Computed values

Compound & Symmetry & Case & Method & Remark & Result & measured \\
\hline
CuNi2PdSc4 & No. 166 & Vac_Pd[0] defect, simulation box of 32 atoms & HSE03 & - & density of states within about 0.4 eV of the Fermi level 0.584 states/eV per atom & - \\
AuTe4Y5 (001) & No. 87 & 9.1 Å thick film & r2SCAN+SOC & - & density of states within about 0.2 eV of the Fermi level 0.602 states/eV per atom & - \\
KTlI2 & R-3m & (11-20) surface, 7.4 Å film & HSE06 & - & electron affinity 2.28 eV & - \\
PdSr2 (100) & No. 140 & 11.1 Å thick film & r2SCAN & - & density of states within about 0.2 eV of the Fermi level 0.511 states/eV per atom & - \\
ordered MoSe0.5Te1.5 & No. 10 & atomically thin sheet, 1-layer & MS-PBEl & doubtful & ionization potential 4.82 eV & - \\
Al2Ni (100) & No. 12 & 19.3 Å thick film & r2SCAN & - & surface energy 1.15 J/m² & - \\
AgAl3Y4 (110) & No. 123 & 12.6 Å thick film & LDA & - & density of states within about 0.2 eV of the Fermi level 0.741 states/eV per atom & - \\
Sr6AgCu & P-31c & Pt substituting for Ag, 1 in 4 & optB88-vdW & - & density of states within about 0.4 eV of the Fermi level 0.814 states/eV per atom & - \\
Mg3Zr4 & No. 139 & - & HSE06 & - & calculated band gap 0.00 eV & - \\
LiAlSe2 & Pna21 & (010) surface, 12.4 Å film & r2SCAN & - & surface energy 0.51 J/m² & - \\
Au3Sn3Zn & No. 148 & - & OFR2 & - & density of states within about 0.4 eV of the Fermi level 0.386 states/eV per atom & - \\
AsO8PSc2 & No. 38 & - & r2SCAN & - & volume 12.3 Å³ per atom & - \\
L12 Ag3In (111) & - & 7.2 Å thick film & optB86b-vdW & - & work function 4.56 eV & - \\
B4FeMn3 & No. 7 & - & PBEsol & - & density of states within about 0.4 eV of the Fermi level 0.655 states/eV per atom; spin polarisation near the Fermi level 11.07 %; largest spin moment on one atom 1.770 μB; energy of mixing from MnB and FeB in the I41/amd structure -3.921 meV/atom & - \\
cobalt(III) phosphate & No. 62 & Ir_Co defect, site fraction 1/8 & r2SCAN & not the ground state & lattice constant a 9.593 Å; lattice constant b 5.804 Å; lattice constant c 4.816 Å; mean distance from the doped site to its 6 nearest neighbours 2.022 Å; change in volume per atom -0.607 % & - \\
2H-tantalum disulfide & - & Sn_S defect, doped with 2.78% tin & rVV10 & doubtful: the cells may differ in a second way, such as a distortion that only some of them made, so their differences needn't come from the stated change & density of states within about 0.4 eV of the Fermi level 0.551 states/eV per atom & - \\
N3WY & No. 15 & - & PBEsol & - & volume 14.7 Å³ per atom & - \\
BaGaZn & No. 62 & Zn_i[0] defect, 24-atom supercell, elemental reference states & PBEsol & - & defect formation energy 1.16 eV & - \\
ordered Ca2NBr0.5I0.5 (11-20) & No. 166 & 7.4 Å thick film & PET-MAD-S 1.6 (machine-learned potential) & - & surface energy 0.71 J/m² & - \\
PbCd3Se2Te2 & Amm2 & - & r2SCAN & - & hole mass (harmonic mean over directions) 0.683 m_e & - \\
Se8Sn2TiV & No. 1 & - & HISS & - & largest spin moment on one atom 1.868 μB & - \\
CuGaZr (11-20) & No. 187 & 6.2 Å thick film & r2SCAN & - & mean distance to the nearest neighbour 2.560 Å; distance between the film's outermost nuclei 4.433 Å; shortest distance between two atoms 2.410 Å & - \\
Al2AuCu3 (001) & No. 141 & 17.2 Å thick film & r2SCAN & - & density of states within about 0.2 eV of the Fermi level 0.280 states/eV per atom & - \\
cubic strontium titanate & - & Gd_Ti defect, doped with 12.5% gadolinium & r2SCAN & - & net spin moment of the cell 6 μB; largest spin moment on one atom 6.492 μB & - \\
ordered PbSe0.5Te0.5 & No. 31 & - & r2SCAN & - & calculated band gap 0.85 eV & PbSe0.5Te0.5 (alloy, Fm-3m): band gap 0.3 eV (300 K, optical gap) \\
CaO4Rh3 & No. 223 & F_O defect, site fraction 1/16 & r2SCAN & - & density of states within about 0.4 eV of the Fermi level 0.731 states/eV per atom & - \\
AuMgO6Se2 & No. 2 & O_i[0] defect, simulation box of 30 atoms & r2SCAN & - & largest shift of a host atom 0.612 Å & - \\
cadmium oxide & - & film with its surfaces parallel to the (101) planes, ca. 10 Å thick & HSE06 & - & electron affinity 4.46 eV & - \\
ordered Hf1.5Ti0.5BiP & No. 156 & Sb_Bi defect (next to 6 Hf), site fraction 1/8 & PBEsol & - & substitution energy -0.67 eV & - \\
ordered InGaS1.5Se1.5 & No. 8 & Vac_In[0] defect (5-fold site), 30-atom supercell, elemental reference states & r2SCAN+D3(BJ) & - & defect formation energy 3.11 eV & - \\
MnS4Sc2 & No. 12 & N_S defect (4-fold site), site fraction 1/16 & LDA & doubtful: it includes the strain energy of another functional's geometry & substitution energy 1.29 eV & - \\
ordered In0.625Al0.375As & No. 6 & Vac_In[0] defect (site 2 of 5), 32-atom supercell, elemental reference states & MS-B86bl & doubtful: it includes the strain energy of another functional's geometry & defect formation energy 3.12 eV & - \\